Calculated properties

| Crystal | Symmetry | Case | Method | Remark | Result | experimental value |
|---|---|---|---|---|---|---|
| ZrTi3Se8 | P-4m2 | -1% biaxial strain in the (100) plane | GFN1-xTB (tight binding) | - | D(E) averaged from about 0.4 eV below to about 0.4 eV above E<sub>F</sub> 0.986 states/eV per atom; energy relative to the unstrained structure 1.526 meV atom⁻¹; mean in-plane stress (negative in compression) -1.035 GPa | - |
| triclinic SiGeO<sub>4</sub> | P1 | - | r2SCAN | doubtful | harmonic average of the effective mass of holes over crystal directions 5.616 m₀ | - |
| monoclinic MnCdSeTe | Cm | +1.5% uniaxial strain along [100], other dimensions held | PBEsol | - | maximum atom-resolved spin moment 3.972 Bohr magnetons; energy relative to the unstrained structure 1.232 meV atom⁻¹; stress along the uniaxial loading direction (positive for tension) 0.916 GPa | - |
| orthorhombic Mo<sub>3</sub>WN<sub>2</sub> | Imm2 | - | PBE | - | volume per atom 12.2 Å³/atom | - |
| orthorhombic Mn<sub>4</sub>Li<sub>12</sub>SO<sub>11</sub> | Amm2 | - | r2SCAN | not the ground state | maximum atom-resolved spin moment 3.063 Bohr magnetons | - |
| monoclinic Ti<sub>3</sub>ZrO<sub>8</sub> | Cm | - | rigid-ion Morse (force field) | - | volume per atom 12.2 Å³/atom | - |
| cubic AgTe | Fm-3m | - | MACE-MPA-0 (machine-learned potential) | - | structural energy difference relative to the Pnma form 35.73 meV atom⁻¹ | - |
| orthorhombic Ga<sub>8</sub>PAs<sub>6</sub>Sb | Pmm2 | -2% biaxial strain in the (001) plane | PET-OMAD-S (machine-learned potential) | - | energy relative to the unstrained structure 5.841 meV atom⁻¹; mean in-plane stress (negative in compression) -2.094 GPa | - |
| trigonal NiCoNa<sub>2</sub>O<sub>4</sub> | P-3m1 | - | PBEsol | - | unit-cell parameter a 2.914 angstrom; unit cell dimension c 10.39 angstrom; D<sub>calc</sub> 4.948 g/cc; nearest-neighbor distance averaged over all atoms 2.041 angstrom; min. O–1NN distance 1.932 angstrom; maximum first-shell O–neighbour separation r<sub>max</sub> 1.955 angstrom | - |
| InAlN2 | Pmn21 | - | PET-OMAD-S+D3(BJ) (machine-learned potential) | - | volume per atom 12.5 Å³/atom | - |
| tetragonal GaScN<sub>2</sub> | P-4m2 | - | MS2 | - | computed smallest valence-to-conduction band gap at the same k-point 2.859 eV | - |
| cubic Cu<sub>2</sub>O | Pn-3m | - | PET-OMAD-S+D3(BJ) (machine-learned potential) | - | volume per atom 12.2 Å³/atom | volume 12.97 Å³/atom (diffraction) |
| cubic SnRb<sub>2</sub>F<sub>6</sub> | Fm-3m | - | PBEsol | - | volume per atom 18.9 Å³/atom | - |
| Mg2Zn3O5 | I-4m2 | - | rigid-ion Morse (force field) | - | VRH shear modulus G 34.57 GPa; modulus of elasticity (Hill average) 95.75 GPa; elastic constant C<sub>11</sub> 207.5 GPa; elastic constant C<sub>12</sub> 78.75 GPa; elastic constant C<sub>13</sub> 129.8 GPa; elastic constant C<sub>33</sub> 156.3 GPa | - |
| GaAlSb2 | P-4m2 | -2% biaxial strain in the (001) plane | PBE | without LO-TO splitting | maximum zone-center phonon frequency (no LO-TO splitting) 326 1/cm | - |
| beta-K2SO4-type Ba<sub>2</sub>SiO<sub>4</sub> | - | at 6 GPa | PBEsol | - | unit-cell parameter a 7.361 angstrom; unit-cell parameter b 5.611 angstrom; unit cell dimension c 9.916 angstrom; D<sub>calc</sub> 5.947 g/cc; nearest-neighbor distance averaged over all atoms 1.910 angstrom; min. O–1NN distance 1.629 angstrom | Ba2SiO4 (Pnma): a = 7.513, b = 5.772, c = 10.225 Å (diffraction, on the paper's own axes); Ba2SiO4 (Pnma) at ambient pressure: density 5.4 g/cm³ |
| hexagonal Mo<sub>2</sub>WC<sub>3</sub> | P-6m2 | - | PBE | - | D(E) averaged from about 0.4 eV below to about 0.4 eV above E<sub>F</sub> 0.205 states/eV per atom | - |
| Ca2OsO4 | Cmce | - | MACE-MPA-0 (machine-learned potential) | - | E<sub>form</sub> -2.21 eV atom⁻¹ | - |
| orthorhombic PbGeS<sub>2</sub> | Pmc2<sub>1</sub> | -1.5% uniaxial strain along [100] | optB88-vdW | - | computed VBM–CBM gap 1.07 eV | - |
| wurtzite MgTe | P63mc | at 6 GPa | PBE | without LO-TO splitting | maximum zone-center phonon frequency (no LO-TO splitting) 299 1/cm | - |
| VNbCSi | R3m | - | vdW-DF2 | doubtful: it includes the strain energy of another functional's geometry | E<sub>form</sub> -0.21 eV atom⁻¹ | - |
| Mn3NiN | P4/mmm | - | rev-vdW-DF2 | - | total magnetic moment per atom 0.92 μ_B/atom | - |
| zinc-blende ZnSe | F-43m | - | PBE | - | computed VBM–CBM gap 1.20 eV | band gap 2.67 eV (300 K, direct) |
| L10 AuAg | P4/mmm | +2% uniaxial strain along [100] | PBEsol | - | D(E) averaged from about 0.2 eV below to about 0.2 eV above E<sub>F</sub> 0.282 states/eV per atom; average Fermi velocity 12.56 10⁵ m/s; energy relative to the unstrained structure 1.102 meV atom⁻¹; stress along the uniaxial loading direction (positive for tension) 1.148 GPa | - |
| rhombohedral InCuF<sub>4</sub> | R-3m | - | PBEsol | doubtful | D(E) averaged from about 0.2 eV below to about 0.2 eV above E<sub>F</sub> 0.365 states/eV per atom; electron spin polarization in an energy window around E<sub>F</sub> -71.86 % | - |
| CrPd2NiB2 | C222 | - | PBE | - | unit-cell parameter a 5.256 angstrom; unit-cell parameter b 8.657 angstrom; unit cell dimension c 9.312 angstrom | - |
| In2Ga4Se3S3 | - | sheet, +6% uniaxial strain along a shortest lattice vector | r²SCAN+D3(BJ) | doubtful | CBM depth below vacuum 4.26 eV | - |
| rhombohedral PbSnS<sub>2</sub> | R-3m | - | LDA | - | volume per atom 24.4 Å³/atom | - |
| natrite (Na<sub>2</sub>CO<sub>3</sub>) | - | - | PBEsol | without LO-TO splitting | maximum zone-center phonon frequency (no LO-TO splitting) 1439 1/cm | Na2CO3 (C2/m): highest zone-centre phonon 1425 cm⁻¹ (film, 80 K, infrared absorption) |
| HfSnSi2O8 | I-4m2 | -1% biaxial strain in the (001) plane | PBEsol | - | volume per atom 10.6 Å³/atom | - |
| gamma-CuTi | - | -0.75% uniaxial strain along [110] | r2SCAN | - | ⟨ε<sub>⊥</sub>⟩ 0.224 % | - |
| tetragonal W<sub>2</sub>TaTi | P4/mmm | - | PBEsol | without LO-TO splitting | maximum zone-center phonon frequency (no LO-TO splitting) 268 1/cm | - |